According to r2SCAN, AsCsMoO₈Ti (P3) has a r2SCAN electronic dielectric constant of 3.33. At the r2SCAN level, the (110) surface of Be3WN4 (Pmn21) shows a surface energy of 1.07 J/m^2. According to PBEsol, CuFeNi₂ (P4/mmm) has a minimum eigenvalue of the electron-phonon resistivity tensor ρ_e-ph at 300 K of 2.86 μΩ·cm, a mean spin polarisation of the phonon-limited current of 90 %, a magnitude of the mean phonon-limited current spin polarization of 90 % and a highest spin polarisation of the phonon-limited conductivity along any direction of 90 %. At the Boltzmann equation in r2SCAN+U, with Li's mass set to 65 level, AlCo₄LiO₈ (F4̄3m) (temperature: 300, mass of: Li, mass: 65.0) shows a directionally averaged κ_L at 300 K from the r2SCAN+U phonon BTE with one element's mass altered of 43.54 W/(m·K), a phonon thermal conductivity κ_ph in the best heat-conducting direction at 300 K with the mass of one atomic species altered (Boltzmann transport, r2SCAN with a Hubbard U correction) of 43.54 W/(m·K), a smallest principal value of the lattice thermal conductivity tensor at 300 K from the Boltzmann transport equation with r²SCAN+U and a modified mass for one element of 43.54 W/(m·K), a κ_L,max/κ_L,min at 300 K with the mass of one element modified (r²SCAN+U, BTE) of 1.00, an isotopically pure κ_lat at 300 K (orientational average, phonon BTE, r²SCAN+U, mass substitution on one element) of 46.97 W/(m·K) and a mean relative phonon linewidth at 300 K (BTE, r2SCAN+U, one element's mass changed) of 0.29 %. According to r2SCAN, PdSbZr (Pnma) has a net magnetic moment μ of 0.00 μB/atom. According to r2SCAN+U, Cr₃CsNi₂O₁₂Rb (P2₁3) (remark: the magnetic order is undecided) has a maximum local magnetic moment of 1.70 Bohr magnetons, a magnetization of 0.04 T and a magnetic energy difference ΔE = E_other − E_FM (lowest-energy other order) of -1 meV per magnetic atom. According to r2SCAN+rVV10, GePtS (Pca2₁) (temperature: 300) has a κ_L along c at 300 K (r2SCAN-BTE) of 29.08 W/(m·K). At the r2SCAN+rVV10 level, AsHgP (P4₃22) shows a volume per atom of 23.3 A^3/atom. At the r2SCAN level, Ge₆Ir₇Sc₄ (Im3̄m) shows a theoretical density of 12.05 g cm⁻³, an E_compound − E_competing phases of -109 meV atom⁻¹, a cohesive energy E_c of 6.18 eV/atom and a density of states at the Fermi level of 0.38 per eV per atom. According to r2SCAN+rVV10, magnesium telluride (P6₄22) (remark: without LO-TO splitting) has a highest optical phonon frequency at Γ of 302 cm⁻¹. At the r2SCAN level, the (10-1) surface of SrBrF5 (P21/m) shows a surface energy of 0.17 J/m^2. At the r2SCAN level, the Ir₃Si₂(112̄3) surface (R3̄c) shows a surface energy of 1.94 J/m^2. According to r2SCAN, the (0001) surface of LiSc2Ni2CuSn2 (R3m) (no spin) has a surface energy of 1.23 J/m^2. At the ensemble Monte Carlo (on r2SCAN's valleys corrected by HSE06) level, AgHgInS₃SeZn (P1) (bands: hse06, direction: fastest, kelvin: 300, field: 100, length: 50) shows a mean electron velocity over the first 50 nm of travel (E = 100 kV/cm) of 3.32 10⁷ cm/s and a μ_e along the field (Monte Carlo) of 870 cm2/V·s. According to r2SCAN+U, FeSb(P2O7)2 (Pna21) has an elastic shear modulus of 57 GPa and a Young's modulus E of 131 GPa. According to HSE06+D3, PbBi2Te4 (R-3m) has a calculated direct band gap of 0.88 eV, a theoretical density of 8.19 g cm⁻³ and an E_compound − E_competing phases of 16 meV atom⁻¹. Experimentally, it has a density of 7.93 g/cm³ (trigonal, X-ray density). At the r2SCAN level, Ag₄GeLi₅Sb₂ (P3m1) shows a net magnetic moment μ of 0.00 μB/atom. According to r2SCAN, aluminum metaborate (P6₃/m) has an ε_∞ of 2.45, a minimum optical phonon frequency at q = 0 of 86 cm⁻¹ and a highest Γ-point phonon frequency including LO–TO splitting of 1553 cm⁻¹. At the r2SCAN level, magnesium cobaltite (Cmcm) shows an enthalpy of formation of -1.71 eV/atom. At the r2SCAN level, the Fe₃Pt(100) surface (Immm) shows a surface energy of 2.31 J/m^2. At the r2SCAN level, CaNNd₂S₂ (P3̄m1) shows an incompressibility of 94 GPa. At the Boltzmann equation in PET-MAD, on a structure that the potential relaxed and DFT didn't level, yttrium scandate (R3̄) (temperature: 300) shows a relative weight of the Wigner coherence term in κ_lat at 300 K (BTE with an ML interatomic potential) of 5.00 %, a Γ_4ph/Γ_total of heat-carrying modes (300 K, BTE, ML potential) of 4.0 %, a phonon MFP at 50% of cumulative κ_L at 300 K from the Boltzmann transport equation with an MLIP of 64.9 nm, an a-axis lattice thermal conductivity at 300 K (BTE, machine-learned potential) of 9.66 W/(m·K), a b-axis lattice thermal conductivity at 300 K (machine-learned interatomic potential, phonon BTE) of 9.66 W/(m·K) and a c-axis lattice thermal conductivity at 300 K from the Boltzmann transport equation with a machine-learned potential of 9.81 W/(m·K). Experiment gives YScO3 (cubic sesquioxide, Ia-3) a thermal conductivity of 4.1 W/(m K) (single crystal, undoped). At the r2SCAN, of the electrons alone, at long wavelengths level, Pb2In2S5 (C2/m) shows an optical anisotropy Δn of 0.281 and a refr. index of 2.969. At the r2SCAN+rVV10 level, CdI (P3̄m1) shows an enthalpy of formation of -0.48 eV/atom. At the r2SCAN+rVV10 level, CaPb4Se5 (I4/m) shows a volume per atom of 28.4 A^3/atom. At the r2SCAN level, ordered Hf₀.₅Zr₀.₅N (P4/mmm) shows an enthalpy of formation of -1.93 eV/atom. At the Boltzmann equation in r2SCAN, with Ta's mass set to 31 level, Bi₇O₁₆Ta (P1̄) (temperature: 300, mass of: Ta, mass: 31.0) shows an average lattice thermal conductivity at 300 K (BTE, r2SCAN) with the atomic mass of one element changed of 3.17 W/(m·K), a maximum directional κ_L at 300 K from the r2SCAN phonon Boltzmann transport equation with one element's mass modified of 4.04 W/(m·K), a minimum over directions of the lattice thermal conductivity κ_l at 300 K from r2SCAN Boltzmann transport with mass substitution on one element of 2.35 W/(m·K), a ratio of κ_ph along the most conductive direction to that along the least conductive at 300 K with one element assigned a different mass (Boltzmann transport, r²SCAN meta-GGA) of 1.72, a direction-averaged κ_L at 300 K without isotope scattering (r2SCAN phonon BTE, modified atomic mass for one element) of 3.17 W/(m·K) and a mean phonon Γ/ω at 300 K (r2SCAN BTE, atomic mass of one species altered) of 2.70 %. According to r2SCAN, BeGaBO4 (R3) (temperature: 300) has a κ_L along c at 300 K (r2SCAN-BTE) of 27.92 W/(m·K) and a phonon thermal conductivity divided by linear expansion coefficient at 300 K from r2SCAN of 8.74 MW/m. At the HSEsol level, Be₃MgTe₄ (Pmn2₁) shows a net magnetic moment μ of 0.00 μB/atom. According to Boltzmann equation in the hybrid HSE06, with Ba's mass set to 40, BaIr₂O₆Sn (C2/m) (temperature: 300, mass of: Ba, mass: 40.0) has an off-diagonal share of the phonon thermal conductivity at 300 K in an HSE06 BTE calculation with the mass of one atomic species changed of 1.79 %, a four-phonon scattering fraction for heat-carrying phonons at 300 K (BTE, HSE06, one element's mass changed) of 7.7 %, a 50% heat accumulation mean free path Λ_50 at 300 K from the Boltzmann transport equation (HSE06, mass substitution on one element) of 55.5 nm, an a-axis phonon thermal conductivity κ_ph at T = 300 K from HSE06 Boltzmann transport with one element's mass artificially changed of 25.74 W/(m·K), a lattice thermal conductivity along the b axis at 300 K from the Boltzmann transport equation in HSE06 with the atomic mass of one element changed of 23.32 W/(m·K) and a HSE06 phonon thermal conductivity in the c direction at 300 K from the Boltzmann transport equation with the mass of one atomic species changed of 4.90 W/(m·K). According to rev-vdW-DF2, magnesium hydride (Cmce) has a volume per atom of 11.6 A^3/atom. Experiment gives MgH2 (P42/mnm) a volume of 10.27 Å³/atom (diffraction). According to r2SCAN+D4, Cd₂I₂Te (R3̄m) has a theoretical density of 6.11 g cm⁻³ and an E_compound − E_competing phases of 59 meV atom⁻¹.